N12 predicts that tetragonal Ag2Pd3Zn in P4/mmm (remark: without LO-TO splitting) has a maximum zone-center phonon frequency (no LO-TO splitting) of 214 1/cm.
optPBE-vdW gives cubic lithium antimonide in Fm-3m (sheared by +1.2% between the [110] and [001] axes) (remark: without LO-TO splitting) a maximum zone-center phonon frequency (no LO-TO splitting) of 337 1/cm.
PET-OMat-S (machine-learned potential) predicts that hexagonal ZrWC in P-62m (remark: without LO-TO splitting) has a maximum zone-center phonon frequency (no LO-TO splitting) of 422 1/cm.
When LiInS2 (Pna21) is measured, the highest zone-centre phonon is 400 cm⁻¹ (at room temperature, by infrared reflectivity, on a single crystal). DFT-PBEsol predicts that tetragonal lithium thioindate in P-4m2 (remark: without LO-TO splitting) has a maximum zone-center phonon frequency (no LO-TO splitting) of 380 1/cm.